Stillinger-Weber (force field) gives CdHg3Se2STe [#8] a volume of 28.6 Å³ per atom. DFT (PBEsol) gives Pb2CdSnTe4 [R3m] (+2% uniaxial strain along [0001], other dimensions held) an energy relative to the unstrained cell of 2.484 meV/atom and a uniaxial stress, positive in tension of 1.266 GPa. r2SCAN meta-GGA gives GaAl2BN4 [#82] an energy of formation of -1.17 eV per atom. DFT (PBEsol) gives CrAlGa3 [#166] a volume of 17.5 Å³ per atom. DFT (PBEsol) predicts that MgCuPtAl [#216] has a density of states within about 0.2 eV of the Fermi level of 0.290 states/eV per atom, a mean Fermi velocity of 10.70 10⁵ m/s, a shear modulus (Hill average) of 44.94 GPa, a Young's modulus (Hill average) of 121.4 GPa, an elastic constant C11 of 158.3 GPa and an elastic constant C12 of 124.2 GPa. r2SCAN meta-GGA gives GaAl3N4 [#12] (-0.5% (001) biaxial strain) an energy relative to the unstrained cell of 0.837 meV/atom and a mean in-plane stress, positive in tension of -2.918 GPa. PET-OMat-S (machine-learned potential) gives MgO [Fm-3m] (+0.5% uniaxial strain along [111]) an energy relative to the unstrained cell of 0.251 meV/atom and a uniaxial stress, positive in tension of 1.636 GPa. r2SCAN meta-GGA gives Pb3Zn2Se2Te3 [#160] (fixed Hg3Zn2Se2Te3 cell) a mean distance to the nearest neighbour of 2.659 Å and a mean distance from the Pb site to its 4 nearest neighbours of 2.879 Å. r2SCAN meta-GGA gives rock-salt gallium(III) phosphide a volume of 16.7 Å³ per atom. Experiment gives GaP (F-43m) a volume of 20.24 Å³/atom (diffraction). r2SCAN meta-GGA predicts that Rb2Cu2OSe [#38] (remark: without LO-TO splitting) has a top optical phonon of 603 cm⁻¹. BEEF-vdW predicts that V4Nb [#166] (pressurized to 12 GPa) has a density of states within about 0.2 eV of the Fermi level of 1.646 states/eV per atom. HSE06 hybrid DFT predicts that Cu2HgGeS2Te2 [#5] (+2% (010) biaxial strain) has a calculated band gap of 0.70 eV. AM05 predicts that TiSi3C4 [#156] (+0.8% [0001] uniaxial strain) has a calculated smallest direct gap of 1.292 eV. rev-vdW-DF2 gives Ti2TaAl9 [Fmmm] a density of states within about 0.4 eV of the Fermi level of 0.353 states/eV per atom. r2SCAN meta-GGA gives InCu2SiS4 [I-42m] a density of states within about 0.2 eV of the Fermi level of 0.241 states/eV per atom. PBEsol+DMFT predicts that rhombohedral lanthanum orthoferrite (+2.4% (0001) biaxial strain) has a calculated band gap of 2.96 eV. PET-OMAD-S (machine-learned potential) predicts that SrNbNO2 [P4mm] (+3% shear strain between [100] and [001]) has an energy relative to the unstrained cell of 2.781 meV/atom and a shear stress of 2.124 GPa. DFT (PBEsol) gives NaAuC2 [#187] a static permittivity of 6.5. r2SCAN meta-GGA gives RuO2 [P42/mnm] a lattice constant a of 4.480 Å, a lattice constant c of 3.107 Å, a density of 7.088 g/cm³, a mean distance to the nearest neighbour of 1.934 Å, a shortest distance from Ru to its first shell of neighbours of 1.934 Å and a longest distance from Ru to its first shell of neighbours of 1.984 Å. When RuO2 (P42/mnm) is measured, a = 4.52, c = 3.12 Å (C4 (rutile) type) and the density is 6970 kg/m³ (tetragonal, 298 K). DFT (PBEsol) gives strontium disilicide (SrSi2) [#212] a shear modulus (Hill average) of 32.01 GPa, a Young's modulus (Hill average) of 82.15 GPa, an elastic constant C11 of 86.67 GPa, an elastic constant C12 of 51.42 GPa, an elastic constant C44 of 47.70 GPa and a highest zone-centre vibration of the computed cell of 419.6 cm⁻¹. MGGAC gives In3NbS4 [#217] (remark: doubtful) a hole mass (harmonic mean over directions) of 2.064 m_e. DFT (PBEsol) gives Be4SeTe3 [#115] (pressurized to 6 GPa) a lowest optical phonon at the zone centre (negative if imaginary) of 76.12 cm⁻¹, a mean lattice thermal conductivity at 300 K of 58.73 W/(m K), a lattice thermal conductivity across the c axis at 300 K of 63.60 W/(m K), a lattice thermal conductivity along the c axis at 300 K of 48.99 W/(m K) and a mean lattice thermal conductivity at 300 K with a single isotope of each element of 85.39 W/(m K). r2SCAN meta-GGA predicts that RbIrS2 [R3m] has a volume of 21.3 Å³ per atom. HSE06 hybrid DFT gives RuIrCu [P4/nmm] (remark: doubtful: it includes the strain energy of another functional's geometry) an energy of formation of 0.06 eV per atom. AM05 predicts that Sr2LuWO6 [#12] (under +6.75% shear between [100] and [010]) has a density of states within about 0.2 eV of the Fermi level of 0.339 states/eV per atom. DFT (PBEsol) gives YCuAg [Cmcm] a bulk modulus of 92 GPa. DFT-LDA gives CaAl2Se4 [#82] a mean electronic relative permittivity of 5.684, a long-wavelength refractive index (mean over directions) of 2.384 and a birefringence (extraordinary less ordinary index) of -0.068. SCAN+rVV10 gives Sc3S2 [#166] (+2.4% [0001] uniaxial strain) a density of states within about 0.2 eV of the Fermi level of 0.846 states/eV per atom. rVV10 predicts that Bi4Se4Br3Cl [#8] has a hole mass (harmonic mean over directions) of 0.794 m_e, a shear modulus (Hill average) of 13.00 GPa, a Young's modulus (Hill average) of 33.45 GPa and a Poisson's ratio (Hill average) of 0.286. HSE06 hybrid DFT gives MnZn3Te4 [#111] (-0.8% (110) biaxial strain) a net moment of 0.00 μB per atom. PET-OMAD-S (machine-learned potential) gives Sc2GaN3 [#139] (+2% biaxial strain parallel to (001), zero out-of-plane strain) an energy relative to the unstrained cell of 11.13 meV/atom and a mean in-plane stress, positive in tension of 7.827 GPa. HSE06 hybrid DFT predicts that B2 PdCu (pressurized to 8 GPa) (remark: without LO-TO splitting) has a top optical phonon of 229 cm⁻¹.